DFT results

rutile TiO2 (P42/mnm) was studied in GW (G₀W₀@PBEsol), where its calculated minimum vertical band gap equals 3.193 eV. Experimentally, it has a smallest direct gap of 3.2 eV (rutile).
pyrophanite (MnTiO3) (R-3) was studied in PBEsol, where its calculated band-gap energy equals 0.97 eV.
Within PBEsol, β-quartz SiO₂ (ε_biax = +2.4% in the (10-10) plane) is found to have a ΔE vs. the undeformed cell of 9.779 meV atom⁻¹ and a direction-averaged in-plane stress σip (positive for tension) of 4.773 GPa.
Within PBEsol, Ta₂NbN₃ (P-3m1) is found to have an E_form of -1.16 eV per atom.
Sc₃GaH₁₂ (R-3m) was studied in SevenNet-0 (machine-learned potential), where its E_form equals -0.15 eV per atom.
Within HSE06@PBE, In₅AlP₄As₂ (Cm) is found to have a calculated band-gap energy of 1.35 eV.
Mg₂TiSiO₆ (Cm) (lattice fixed to that of Mg₂SiGeO₆) was studied in AM05 (remark: doubtful), where its hole conductivity effective mass (directional harmonic mean) equals 4.088 m_0.
Rb₂ScAgBr₆ (Fm-3m) (ε_biax = +4.5% in the (111) plane) was studied in PBE, where its hole conductivity effective mass (directional harmonic mean) equals 0.770 m_0, its ΔE vs. the undeformed cell equals 12.07 meV atom⁻¹ and its direction-averaged in-plane stress σip (positive for tension) equals 1.205 GPa.
ordered In₀.₂₅Ga₀.₇₅Se (Cm) (+0.75% [100] uniaxial strain) was studied in PBE+D3, where its average electron effective mass equals 0.10 m_0.
Within PBEsol+D3(BJ), zinc-blende AgBr (ε_biax = +1% in the (001) plane) is found to have a hole conductivity effective mass (directional harmonic mean) of 0.437 m_0, a ΔE vs. the undeformed cell of 0.020 meV atom⁻¹ and a direction-averaged in-plane stress σip (positive for tension) of 0.033 GPa. When unstrained AgBr (Fm-3m) is measured, the hole mass is 1.11 m_e (weighted average).
ZrSn₂S₆ (C2/m) (under biaxial strain of -2.25% in the (001) plane, other dimensions fixed) was studied in rev-vdW-DF2, where its average electron effective mass equals 0.65 m_0.
Within PET-MAD-S 1.6 (machine-learned potential), Heusler TiAlRu₂ (remark: without LO-TO splitting) is found to have an ω_max(Γ) of 315 cm⁻¹.
Within optB88-vdW, tetragonal PtS (under biaxial strain of +2% in the (001) plane, other dimensions fixed) is found to have a ΔE vs. the undeformed cell of 11.51 meV atom⁻¹ and a direction-averaged in-plane stress σip (positive for tension) of 4.512 GPa.
Co₄NiSi₁₀ (R-3m) (ε_biax = +2% in the (0001) plane) was studied in PBEsol, where its calculated band-gap energy equals 0.00 eV.
Within GW (G₀W₀@PBEsol), wurtzite AlSb is found to have a calculated band-gap energy of 1.56 eV. As measured, AlSb (zincblende, F-43m) has a band gap of 1.6 eV (0 K).
Within PBE, ordered Sn₀.₁₂₅Si₀.₈₇₅C (P3m1) is found to have an average electron effective mass of 0.39 m_0.
SrCaFe2O6 (P4/mmm) was studied in LDA, where its total magnetic moment per atom equals 0.66 Bohr magnetons per atom.
ZrGeSi₄N₈ (Pm) (ε_biax = -1.2% in the (001) plane) was studied in PBE0@PBE, where its calculated minimum vertical band gap equals 4.584 eV.
Within PBEsol, 2H-GaP (+0.8% [11-20] uniaxial strain) is found to have a calculated minimum vertical band gap of 1.213 eV. Experiment gives GaP (P63mc) a band gap of 2.19 eV (nanostructure, film, 10 K, photoluminescence excitation).
FeNbS₄ (P-6m2) was studied in LDA, where its E_form equals -0.91 eV per atom.
SnSi₂CGe₂ (P3m1) (ε_biax = -1% in the (0001) plane) was studied in PET-MAD-S 1.6+D3(BJ) (machine-learned potential), where its volume per atom equals 18.9 Å³ per atom.
Within PBEsol, a nanosheet of ordered Bi₂S₁.₅Te₁.₅ (remark: doubtful) is found to have an electron affinity of 4.38 eV.
GaBP₂ (R3m) (-0.5% [0001] uniaxial strain) was studied in HSE06@PBE, where its calculated band-gap energy equals 1.13 eV.
Within PBEsol, BaSnZr₂O₆ (P4/mmm) is found to have a theoretical density of 6.158 g cm⁻³, a mean nearest-neighbor separation of 2.246 Å, a lattice parameter along the a axis of 4.162 Å, a lattice constant c of 8.318 Å and an avg. NN distance at the Ba site (12 neighbors) of 2.952 Å.